## wurtzite InSb, -1.5% uniaxial strain along [1-100]
PET-OMAD-S (machine-learned potential) results
volume: 34.4 Å³/atom
measured: unstrained InSb (F-43m): volume 33.85 Å³/atom (diffraction)

## ordered ZnS0.25Se0.75 (space group No. 187)
DFT-r2SCAN results
remark: doubtful
mean electronic dielectric constant ε∞: 6.244
directionally averaged long-wavelength refractive index: 2.499